Within PBEsol, CdO (P4₂/mnm) is found to have a volume per atom of 17.0 A^3/atom. In experiments on CdO (Fm-3m), the volume is 12.95 Å³/atom (diffraction).